Formula & Symmetry & Case & Method & Remark & Computed E$_{g}$ [eV] & lab value \\
\hline
antifluorite K2Se & Fm-3m & at 4 GPa & PBE & - & 2.47 & - \\
hexagonal lithium phosphide & P6$_{3}$/mmc & +1.5% biaxial strain in the (11-20) plane, other dimensions held & GW (G0W0@PBE) & - & 1.46 & - \\
rock-salt calcium oxide & Fm$\bar{3}$m & - & PBE & - & 3.64 & band gap = 7.0 eV \\
Ga$_{2}$InAs$_{2}$Sb & I$\bar{4}$m2 & - & r²SCAN & doubtful: the gap is so narrow that the bands may be crossed or inverted & 0.05 & - \\
NaCl-type barium sulfide & - & +1.5% biaxial strain in the (111) plane & GW (G0W0@PBE) & - & 3.43 & unstrained BaS (Fm-3m): band gap = 4.0 eV \\
zinc-blende gallium arsenide & - & -0.5% uniaxial strain along [110] & PBE0@PBE & - & 1.91 & unstrained GaAs (sphalerite, F-43m): band gap = 1.43 eV (at Γ) \\
W$_{2}$CoB$_{2}$ & Immm & - & PBE & - & 0.00 & - \\
calcium fluoride & Fm$\bar{3}$m & - & PBE & - & 7.12 & band gap = 12.0 eV (fluorite) \\
YGaN$_{2}$ & P$\bar{4}$m2 & +1.5% biaxial strain in the (110) plane, other dimensions held & PBE & - & 0.40 & - \\
RbBiS2 & R-3m & on the lattice of RbYS2 & PBEsol & - & 1.46 & unstrained RbBiS2 (R-3m): band gap = 1.36 eV (300 K, thermal gap) \\
ordered Ga$_{0.5}$Al$_{0.5}$N & R$\bar{3}$m & -0.8% uniaxial strain along [0001] & PBE & - & 2.16 & - \\
CaCd$_{2}$As$_{2}$ & P$\bar{3}$m1 & - & HSE06 & - & 1.10 & - \\
Ti$_{2}$AlC MAX phase & - & +1.5% biaxial strain in the (0001) plane, other dimensions held & PBE & - & 0.00 & unstrained Ti2AlC (MAX phase, P63/mmc): band gap = 0 eV (a metal, no gap) \\
AuCuAl$_{2}$ & P2/m & - & PBEsol & - & 0.00 & - \\
kotulskite (PdTe) & P63/mmc & -1.2% uniaxial strain along [0001] & PBEsol+SOC & - & 0.00 & unstrained PdTe (P63/mmc): band gap = 0 eV (a metal, no gap) \\
dimagnesium carbide & Fm$\bar{3}$m & - & GW (G0W0@PBE) & - & 1.34 & - \\
zinc-blende gallium phosphide & F$\bar{4}$3m & +0.8% biaxial strain in the (001) plane & HSE06@PBE & - & 2.12 & unstrained GaP (zincblende, F-43m): band gap = 2.25 eV (indirect) \\
rock-salt rubidium fluoride & Fm$\bar{3}$m & - & HSE06@PBE & - & 7.82 & band gap = 10.4 eV \\
body-centered cubic vanadium & - & +1% biaxial strain in the (001) plane, other dimensions held & PBE & - & 0.00 & unstrained V (Im-3m): band gap = 0 eV (a metal, no gap) \\
TiMoC & I$\bar{4}$m2 & - & PW91 & - & 0.00 & - \\
lanthanum monoselenide & Fm$\bar{3}$m & on the lattice of LaS & r²SCAN & - & 0.00 & unstrained LaSe (NaCl type, Fm-3m): band gap = 0 eV (a metal, no gap) \\
vacancy-ordered double perovskite cesium hexachlorotitanate & - & +1.6% biaxial strain in the (001) plane, other dimensions held & PBE & - & 2.25 & Cs2TiCl6 (Fm-3m): optical gap = 2.54 eV (film, optical absorption onset) \\
CdZnSe2 & P-4m2 & - & PBE0@PBE & - & 2.37 & CdZnSe2 (alloy, F-43m): band gap = 2.1 eV (experimental value quoted from Adachi's 2009 compilation) \\
wurtzite aluminum nitride & - & - & HSE06@PBE & - & 5.53 & band gap = 5.9 eV (wurtzite, 300 K) \\
AlB2-type YB2 & P6/mmm & - & r2SCAN+rVV10 & - & 0.00 & band gap = 0 eV (metallic, no gap) \\
2H-Si$_{0.5}$Ge$_{0.5}$ & - & +2.4% biaxial strain in the (0001) plane & HSE06 & - & 0.68 & Si0.5Ge0.5 (alloy, amorphous): optical gap = 1.45 eV (film, hydrogenated a-Si,Ge:H, about 50 at.% Ge, glow discharge, Tauc plot) \\
HfC2 & P6/mmm & - & LDA & - & 0.00 & - \\
zinc-blende indium phosphide & - & -1% uniaxial strain along [111] & PBEsol & - & 0.53 & unstrained InP (zincblende, F-43m): band gap = 1.34 eV (300 K, direct) \\
ordered Sc$_{0.5}$In$_{0.5}$N & P$\bar{4}$m2 & +1% biaxial strain in the (001) plane & GW (G0W0@PBE) & - & 2.12 & - \\
Li2IBr & P4/mmm & - & PBE0@PBE & - & 6.26 & - \\
wurtzite cadmium sulfide & P6$_{3}$mc & - & PBEsol & - & 1.05 & band gap = 2.45 eV (wurtzite) \\
rock-salt magnesium selenide & - & - & r²SCAN & - & 2.52 & MgSe (zinc blende, F-43m): band gap = 4.05 eV (300 K) \\